First-principles data

Mg2SnSiN4 [I-4], under an applied pressure of 8 GPa by PET-OMat-S+D3(BJ) (machine-learned potential) → volume 12 Å³/atom
CuGaF4 [R-3m] by SevenNet-0 (machine-learned potential) (remark: without LO-TO splitting) → highest zone-center phonon frequency 455 cm-1
zinc-blende FeN, (001) plane strained biaxially by -2.4% by PBEsol → volume 9 Å³/atom; vs observed: unstrained FeN (F-43m): volume = 9.99 Å³/atom (diffraction)
ZnSiN2 [P3m1] by LDA → lowest optical phonon at the zone centre (negative if imaginary) 166.9 cm⁻¹
LiCdPtSn [F-43m] by r2SCAN (remark: without LO-TO splitting) → highest zone-center phonon frequency 299 cm-1
Li3TaSe2Te2 [F-43m] by HSE06 → calculated band gap 2.9 eV
Co3Fe [C2/m] by MACE-MPA-0 (machine-learned potential) (remark: without LO-TO splitting) → highest zone-center phonon frequency 221 cm-1
calcite-type InBO3 by PBE → static dielectric constant 10
BaPtAl [P-6m2] by RPBE → density of states within about 0.2 eV of the Fermi level 0.898 states/eV per atom
HfMoSe2Te2, 2D form by PBE (remark: doubtful) → work function 4.5 eV
Co3NiAl4 [R3] by PBE → formation energy -0.5 eV/atom
In4TeSeS2 [P3m1] by PBE+D3(BJ) → shear modulus (Hill average) 14.87 GPa, Young's modulus (Hill average) 37.90 GPa, elastic constant C11 62.82 GPa, elastic constant C12 20.66 GPa, elastic constant C13 14.44 GPa